First-principles data

Calculations on Cs2Pb2O3 (I213) with r²SCAN+rVV10 yield a formation enthalpy of -1.43 eV/atom.
Calculations on Cl3 Ga2 Li1 Te2 (Imm2) with DFT-r2SCAN yield a formation enthalpy of -1.10 eV/atom.
Calculations on P1 Pd4 Si1 (P4/mmm) with DFT-PBEsol yield a formation enthalpy of -0.57 eV/atom.
Calculations on BiBeHBO4(OH) (Cc) with r²SCAN+rVV10 yield a formation enthalpy of -1.92 eV/atom.
Calculations on F6 K1 Mg1 Rh1 (P312) with rev-vdW-DF2 yield a formation enthalpy of -2.62 eV/atom.
With DFT-PBEsol, we obtain for B4 C4 Mo2 Ta5 (Immm) a formation enthalpy of -0.70 eV/atom.
With r²SCAN+rVV10, we obtain for AlAsSe3 (Cmc21) a formation enthalpy of -0.52 eV/atom.
With r²SCAN+rVV10, we obtain for Ag1 Hg1 I6 Sc1 (P312) a formation enthalpy of -0.78 eV/atom.
In the lab, Ba5 Si3 (P4/ncc) shows a formation enthalpy of -339.2 kJ/mol (powder, Knudsen effusion vapour pressures). Calculations on Ba5 Si3 (I4/mcm) with r²SCAN+rVV10 yield a formation enthalpy of -0.47 eV/atom.
Calculations on Cs1 Mg1 O4 Ta1 (Pna21) with DFT-r2SCAN yield a formation enthalpy of -2.83 eV/atom.
With r²SCAN+rVV10, we obtain for Ca1 F6 Te1 (P1) a formation enthalpy of -3.00 eV/atom.
Calculations on Al2 Mn1 Ti1 (P4/mmm) with DFT-r2SCAN yield a formation enthalpy of -0.37 eV/atom.
Calculations on Li4Cd3ZnP4 (I-42m) with DFT-r2SCAN yield a formation enthalpy of -0.59 eV/atom.
With DFT-HSE06, we obtain for elpasolite Rb2NaYF6 a formation enthalpy of -3.45 eV/atom.
With DFT-r2SCAN, we obtain for Eu1 O5 Sr1 Ti2 (P4/mmm) a formation enthalpy of -3.21 eV/atom.
Calculations on Cl6 In1 Sc1 (R3) with r²SCAN+rVV10 yield a formation enthalpy of -1.97 eV/atom.